Formula	Space group	Case	Method	Remark	Result	experiment
RuCuGe24Si32P6	P1, no. 1	-	DFT (r2SCAN)	-	calculated band gap 0.00 eV	-
MgHgCd2Se4	I-42m, no. 121	-	derived from a search for surface states (r²SCAN+rVV10)	may differ on a face or cut of like energy	surface-to-bulk band gap ratio (semilocal DFT) 99 %	-
rock-salt ThC	Fm-3m, no. 225	non-spin-polarized	DFT (r2SCAN)	-	mass density 10.51 g/cm³; cohesion energy 7.19 eV per atom; total density of states (TDOS) at E_F 0.395 per eV per atom	ThC (Fm-3m): cohesive energy 7.436 eV per atom (heats of formation); ThC (NaCl type, Fm-3m): density 10.67 g/cm³ (x-ray)
Ba2TaN3 (010) surface	C2/c, no. 15	-	DFT (r2SCAN)	-	surface energy γ 0.53 J/m2	-
Mg3N2	Ia-3	-	DFT (r2SCAN)	-	mass density 2.74 g/cm³; decomposition energy ΔE_d (compound minus competing phases) -366 meV/atom; cohesion energy 3.86 eV per atom	density 2.71 g/cm³ (cubic, 298 K), cohesive energy 442.96 kcal/mol (enthalpy of atomisation at 298.15 K)
YNbN2	P63/mmc, no. 194	-	HISS	-	HISS-predicted energy gap 0.55 eV; calculated E_g^dir − E_g (HISS) 0.43 eV	-
Zr15GeO32	P1, no. 1	-	DFT (PBEsol)	-	shear modulus 103 GPa; E 266 GPa	-
quartz-type BAsO4	P3121	-	DFT (r2SCAN)	-	mean atomic volume 10.3 Å^3/atom	volume 10.25 Å³/atom (diffraction)
GeSi7	P-43m	-	optB86b-vdW	-	formation energy from the elements 0.01 eV per atom	-
In2TeSe4	I4/m, no. 87	-	r²SCAN+rVV10	-	mass density 5.61 g/cm³; decomposition energy ΔE_d (compound minus competing phases) -2 meV/atom; cohesion energy 3.15 eV per atom	-
LiCu15Zn8Ge8S32 (101) surface	P-4, no. 81	-	DFT (r2SCAN)	-	surface energy γ 0.57 J/m2	-
Sr5FeMo4O15	C2/m, no. 12	-	DFT (r2SCAN)	-	mass density 5.94 g/cm³; decomposition energy ΔE_d (compound minus competing phases) 8 meV/atom; cohesion energy 5.77 eV per atom; total density of states (TDOS) at E_F 0.15 per eV per atom	-
C6H4B2O4	Pbca	-	r²SCAN+rVV10	-	formation energy from the elements -0.63 eV per atom	-
RuRh2	I4/mmm	(103) surface	DFT (r2SCAN)	-	surface energy γ 2.45 J/m2	-
Ga2AlAsTe3	Cm	-	TASK	-	calculated smallest vertical gap minus fundamental gap at the TASK level 0.15 eV	-
stannite-type Cu2ZnSiTe4 (102) surface	-	-	DFT (r2SCAN)	on (102), N next to Si, H to Te	energy barrier for NH3 dissociation from the molecularly adsorbed state (r²SCAN) 1.08 eV; energy of the NH3 dissociation transition state with the r2SCAN functional -0.367 eV; r2SCAN final-state (FS) energy of NH3 split into neighbouring adsorbates -0.60 eV	-
MnZr24W7N48	Cm, no. 8	-	hybrid DFT (HSE06)	-	calculated band gap in the presence of spin-orbit coupling 1.35 eV	-
chalcopyrite LiAlTe2	-	-	DFT (r2SCAN)	-	mass density 3.97 g/cm³; decomposition energy ΔE_d (compound minus competing phases) -57 meV/atom; cohesion energy 3.28 eV per atom	-
Ir3Si2 (012) surface	Pnma, no. 62	-	DFT (r2SCAN)	perhaps lowered by a distortion	surface energy γ 1.76 J/m2	-
Ba2ZnN2	I4/mmm, no. 139	-	hybrid DFT (HSE06)	-	magnetic moment 0.00 μ_B/atom	-
AgGa2AsSe2	I-4m2	-	hybrid DFT (HSE06)	-	calculated minimum direct band gap 0.92 eV; calculated band gap in the presence of spin-orbit coupling 0.83 eV	-
LaBiO4	C2/c, no. 15	-	DFT (r2SCAN)	-	shear modulus 53 GPa; E 138 GPa	-
YGa3	P63/mmc, no. 194	-	DFT (r2SCAN)	-	average vacancy-set energy 1.08 eV	-
orthorhombic Ba2In2O5 (010) surface	-	-	r²SCAN+rVV10	-	surface energy γ 1.19 J/m2	-